Simulation summary

PBEsol gives W<sub>3</sub>MoS<sub>8</sub> (P-6m2, #187) a computed electronic band gap of 0.92 eV. Experiment gives Mo0.25W0.75S2 (alloy, P63/mmc) an optical gap of 1.9 eV (1 layer, reflectance contrast at room temperature).
PBEsol predicts that a two-dimensional crystal of In<sub>2</sub>Ga<sub>4</sub>Se<sub>3</sub>S<sub>3</sub> (+6% uniaxial strain along the shortest lattice vector) (remark: doubtful) has an ionization potential of 5.91 eV.
PBEsol predicts that Li4Mg (C2/m) (-1.5% biaxial strain in the (001) plane) has a lattice constant a of 13.76 Å, a unit-cell parameter b of 4.857 Å, a c-axis length of 3.005 Å, a ρ<sub>calc</sub> of 0.877 g/cc, a nearest-neighbor distance averaged over all atoms of 2.844 Å and a distance from lithium to the closest atom in its first coordination shell of 2.757 Å.
HSE06 predicts that WAs<sub>2</sub> (C2/m, #12) has a computed electronic band gap of 0.00 eV.
BLYP predicts that Cs<sub>2</sub>AgSbCl<sub>6</sub> double perovskite (Fm-3m, #225) (applied [110]–[001] shear of +1.8%) (remark: doubtful) has a hole effective mass (harmonic mean over directions) of 0.492 m_e.
PBEsol gives CsCl-type RuAl an elastic constant C<sub>44</sub> of 138.7 GPa, a ν (Hill average) of 0.275, a longitudinal sound velocity v<sub>l</sub> (polycrystalline) of 6.797 km s⁻¹, a shear sound speed (polycrystalline) of 3.790 km s⁻¹ and a θ<sub>D</sub> from the mean sound velocity of 530.6 K. Experimentally, RuAl (Pm-3m) has a Poisson's ratio of 0.28 (polycrystal, experimental column of Table 8).
PBEsol predicts that FeTaO<sub>4</sub> (F222, #22) (uniaxial [100] strain of +1.6%) has a mean atomic volume of 12.3 Å³ per atom.
SCAN predicts that In6AlAs4Sb3 (R3m) has a computed electronic band gap of 0.00 eV.